First-principles data

crystal & space group & system & theory & result & lab value \\
\hline
orthorhombic Nb₄CN₃ & Fmm2 & - & DFT-PBEsol & lattice parameter a 5.693 Å; length of lattice vector b 5.910 Å; length of lattice vector c 10.25 Å; D_calc 8.201 g cm⁻³; mean nearest-neighbor separation 2.212 Å & - \\
rhombohedral SnSTe & R3m & at 2 GPa & PBE+D3(BJ) & lattice parameter a 3.844 Å; length of lattice vector c 17.13 Å; D_calc 6.326 g cm⁻³; mean nearest-neighbor separation 2.816 Å; avg. NN distance at the Sn site (6 neighbors) 2.862 Å & - \\
β-zirconium chloronitride & - & (0001) plane strained biaxially by -1.5% & r2SCAN+D3(BJ) & lattice parameter a 3.550 Å; length of lattice vector c 27.86 Å; D_calc 4.609 g cm⁻³; mean nearest-neighbor separation 2.315 Å; min. N–1NN distance 2.104 Å; largest N–ligand distance in the first coordination shell 2.196 Å & unstrained ZrNCl (R-3m): a = 3.604, c = 27.672 Å (diffraction) \\
orthorhombic CoNi₃Si₈ & Cmmm & - & DFT-PBE & lattice parameter a 7.648 Å; length of lattice vector b 10.79 Å; length of lattice vector c 3.831 Å; D_calc 4.828 g cm⁻³; mean nearest-neighbor separation 2.324 Å & - \\
Pd2Ni5 & C2/m & no spin & DFT-PBEsol & lattice parameter a 8.061 Å; length of lattice vector b 3.564 Å; length of lattice vector c 5.715 Å; D_calc 10.35 g cm⁻³; mean nearest-neighbor separation 2.511 Å & - \\
orthorhombic HfMgZn₄ & Pmma & - & DFT-PBE & lattice parameter a 5.258 Å; length of lattice vector b 5.186 Å; length of lattice vector c 7.295 Å; D_calc 7.752 g cm⁻³; mean nearest-neighbor separation 2.712 Å; min. Hf–1NN distance 2.962 Å & - \\
orthorhombic Lu₂Ni₃Si₅ & Ibam & -1% uniaxial strain parallel to [010] & DFT-PBE & lattice parameter a 9.604 Å; length of lattice vector b 10.84 Å; length of lattice vector c 5.626 Å; D_calc 7.556 g cm⁻³; mean nearest-neighbor separation 2.380 Å; min. Si–1NN distance 2.242 Å & Lu2Ni3Si5 (Ibam): a = 9.604, b = 11.014, c = 5.512 Å (powder, X-ray diffraction, on the paper's own axes) \\
orthorhombic Ti₃MoCo₂ & Fmm2 & +3% uniaxial strain parallel to [100] & DFT-PBE & lattice parameter a 5.100 Å; length of lattice vector b 8.522 Å; length of lattice vector c 8.044 Å; D_calc 6.791 g cm⁻³; mean nearest-neighbor separation 2.517 Å; min. Mo–1NN distance 2.575 Å & - \\
WS3 & P4/nmm & - & PBE+D3(BJ) & lattice parameter a 6.310 Å; length of lattice vector c 5.704 Å; D_calc 4.095 g cm⁻³; mean nearest-neighbor separation 2.217 Å; min. S–1NN distance 2.124 Å; largest S–ligand distance in the first coordination shell 2.311 Å & - \\
monoclinic HfZrNi₂Si₄ & Pm & (001) plane strained biaxially by +3% & DFT (LDA) & lattice parameter a 5.276 Å; length of lattice vector b 3.931 Å; length of lattice vector c 5.408 Å; D_calc 7.395 g cm⁻³; mean nearest-neighbor separation 2.452 Å; min. Ni–1NN distance 2.347 Å & - \\
tetragonal Ba₂TiNbO₆ & P4/mmm & at 5 GPa & DFT-PBEsol & lattice parameter a 3.993 Å; length of lattice vector c 7.969 Å; D_calc 6.684 g cm⁻³; mean nearest-neighbor separation 2.146 Å; min. Ti–1NN distance 1.982 Å; largest Ti–ligand distance in the first coordination shell 1.996 Å & - \\
monoclinic HfZr₄C₂N₃ & Cm & (001) plane strained biaxially by -0.8% & DFT-PBE & lattice parameter a 10.78 Å; length of lattice vector b 3.250 Å; length of lattice vector c 8.045 Å; D_calc 8.238 g cm⁻³; mean nearest-neighbor separation 2.288 Å; min. C–1NN distance 2.269 Å & - \\
2H-WSe2 & P63/mmc & -3% biaxial strain in the (0001) plane & PBE+D3(BJ) & lattice parameter a 3.182 Å; length of lattice vector c 12.94 Å; D_calc 9.999 g cm⁻³; mean nearest-neighbor separation 2.520 Å; min. Se–1NN distance 2.520 Å; largest Se–ligand distance in the first coordination shell 2.520 Å & unstrained WSe2 (2H, P63/mmc): density 9.35 g/cm³; unstrained WSe2 (P63/mmc): a = 3.3 Å \\
monoclinic PbCdS₂O₆ & Pm & (001) plane strained biaxially by +0.75% & DFT-PBEsol & lattice parameter a 4.396 Å; length of lattice vector b 5.275 Å; length of lattice vector c 6.182 Å; D_calc 5.862 g cm⁻³; mean nearest-neighbor separation 1.729 Å; min. O–1NN distance 1.533 Å & - \\
hexagonal zirconium(III) nitride & P6₃/mmc & initially P63/mmc & DFT-PBEsol & lattice parameter a 3.165 Å; length of lattice vector c 5.441 Å; D_calc 7.404 g cm⁻³; mean nearest-neighbor separation 2.278 Å; closest interatomic contact involving zirconium 2.278 Å & ZrN (NaCl type, Fm-3m): density 7.349 g/cm³ (X-ray density) \\
molybdic anhydride-II & P2₁/m & - & rev-vdW-DF2 & lattice parameter a 3.902 Å; length of lattice vector b 3.703 Å; length of lattice vector c 7.263 Å; D_calc 4.682 g cm⁻³; mean nearest-neighbor separation 1.770 Å; conventional unit cell angle β 103.4 ° & a = 3.954, b = 3.687, c = 7.095 Å (on the paper's own axes); MoO3 (Pnma): density 4.69 g/cm³ (298 K) \\
cubic Ca₂OsH₆ & Fm-3m & - & DFT-PBEsol & lattice parameter a 7.147 Å; D_calc 5.029 g cm⁻³; mean nearest-neighbor separation 1.896 Å; min. Ca–1NN distance 2.528 Å; largest Ca–ligand distance in the first coordination shell 2.528 Å & - \\
monoclinic LaBi₃Fe₄O₁₂ & Pm & - & PBE+U & lattice parameter a 5.504 Å; length of lattice vector b 7.884 Å; length of lattice vector c 5.701 Å; conventional unit cell angle β 90.40 ° & - \\
monoclinic W₂MoGeSi₅ & Cm & (001) plane strained biaxially by +2% & DFT-r2SCAN & lattice parameter a 8.028 Å; length of lattice vector b 4.659 Å; length of lattice vector c 7.902 Å; D_calc 8.826 g cm⁻³; mean nearest-neighbor separation 2.600 Å; min. W–1NN distance 2.572 Å & - \\
LaTaO4 & P-4m2 & at 4.5 GPa & DFT-PBEsol & lattice parameter a 3.581 Å; length of lattice vector c 5.615 Å; D_calc 8.852 g cm⁻³; mean nearest-neighbor separation 2.152 Å & - \\
tetragonal BaCoNiAs₂ & I-4m2 & - & DFT-PBEsol & lattice parameter a 3.965 Å; length of lattice vector c 12.26 Å; D_calc 6.979 g cm⁻³; mean nearest-neighbor separation 2.527 Å & - \\
rhombohedral GeSi₃C₄ & R3m & - & DFT-PBEsol & lattice parameter a 2.935 Å; length of lattice vector c 35.09 Å; D_calc 3.899 g cm⁻³; mean nearest-neighbor separation 1.833 Å & - \\
PbGeAs2 & R3m & - & PBE+D3(BJ) & lattice parameter a 3.967 Å; length of lattice vector c 26.24 Å; D_calc 5.987 g cm⁻³; mean nearest-neighbor separation 2.530 Å & - \\
WMoO4 & Cmmm & - & DFT-PBE & lattice parameter a 7.012 Å; length of lattice vector b 7.044 Å; length of lattice vector c 2.719 Å; D_calc 8.503 g cm⁻³; mean nearest-neighbor separation 1.979 Å; min. W–1NN distance 1.958 Å & - \\